Calculated properties

## cadmium(II) telluride, thin (110)-oriented layer, about 14 Å thick, with Se for the outermost Te
RPBE results
IP: 5.26 eV

## W2Mo2S5Se3, iodine on the selenium site (site 2 of 3) in a sheet, 11.1% I
r²SCAN results
remark: doubtful
IP: 4.25 eV

## trigonal SnSSe (P3m1), 2D slab, 2 layers
r²SCAN+D3(BJ) results
IP: 6.56 eV

## trigonal WSSe (P3m1), 2D slab, 1 layer
PBE+D3(BJ) results
remark: doubtful
IP: 5.73 eV

## rutile germanium(IV) oxide (001) (P42/mnm), 4.3 Å film
revTPSS results
IP: 6.91 eV

## tungsten(IV) telluride, 2D slab
r²SCAN results
IP: 4.82 eV

## trigonal Sr2CaF6 (11-20) (P-3m1), 3.9 Å film
PBE+D3 results
IP: 6.70 eV

## PbFI, 2D slab, under +1.5% of biaxial strain in its plane
PW91 results
IP: 6.67 eV

## Y2Te2S, 2D slab
LDA results
IP: 5.87 eV

## rhombohedral Sc3AlN4 (11-20) (R-3m), 6.2 Å film
HSE results
IP: 4.26 eV

## trigonal In2BAs3 (11-20) (P3m1), 8.1 Å film
PBE+D3(BJ) results
IP: 4.73 eV

## rhombohedral Al2AsSb (11-20) (R3m), 10.4 Å film
LDA results
IP: 5.18 eV

## monoclinic Al2Si2O7 (001) (C2/c), 8.8 Å film
HSE06@PBE results
IP: 8.30 eV

## orthorhombic Sc2AlN3 (001) (Immm), 9.2 Å film
vdW-DF2 results
IP: 3.41 eV

## InAlO3 (P63/mmc), (10-10) surface, 11.3 Å film
HSE results
IP: 6.60 eV

## low quartz (silicon(IV) oxide), (0001) face, 9.2 Å film
r²SCAN results
IP: 8.76 eV
observed: SiO2 (amorphous): ionisation energy = 9.4 eV

## Mg5S4Se (R3m), (11-20) surface, 8.1 Å film
HSE results
IP: 6.95 eV

## rhombohedral CdZnO2 (11-20) (R3m), 5.1 Å film
GGA-PBE results
IP: 5.69 eV

## anti-K2NiF4-type Ca4P2O (100), 11.1 Å film
GGA-PBEsol results
IP: 2.92 eV

## trigonal Ga2AlSb3 (11-20) (P3m1), 6.6 Å film
r²SCAN results
IP: 4.92 eV

## cubic carbon (111) (Fd-3m), 18.6 Å film, hydrogen-capped
GGA-PBEsol results
IP: 3.30 eV

## rutile hafnium(IV) oxide (100), 12.1 Å film
GGA-PBE results
IP: 7.67 eV

## rhombohedral MgCd3ZnTe5 (11-20) (R3m), 9.0 Å film
LAK results
IP: 5.58 eV

## cubic gallium monophosphide (110), 9.7 Å film
PBE0@PBE results
IP: 6.11 eV
observed: ionisation energy = 6.01 eV ((110) face)

## rutile tin(IV) oxide (100), 4.8 Å film
HSE06@PBE results
IP: 9.34 eV
observed: SnO2 (rutile, P42/mnm): ionisation energy = 8.5 eV

## trigonal MgCd2Te3 (11-20) (P3m1), 7.0 Å film
RPBE results
IP: 5.34 eV

## InGaN2 (P3m1), (11-20) surface, 10.1 Å film
vdW-DF2 results
IP: 5.66 eV

## Sn3PbO4, sheet
PBE+D3(BJ) results
remark: doubtful
IP: 5.35 eV

## alpha-GeSe (Pnma), sheet, 4 layers
rev-vdW-DF2 results
IP: 4.72 eV
observed: GeSe (orthorhombic (GeS-type, Pnma)): ionisation energy = 5.47 eV (photoemission)

## trigonal CdZn3S2Se2 (11-20) (P3m1), 8.0 Å film
GGA-PBE results
IP: 5.88 eV

## rucklidgeite (PbBi2Te4), 2D slab, 1 layer
rev-vdW-DF2 results
IP: 5.57 eV

## monoclinic Ge3Sn (110) (C2/m), 8.0 Å film, hydrogen-capped
WC results
IP: 4.65 eV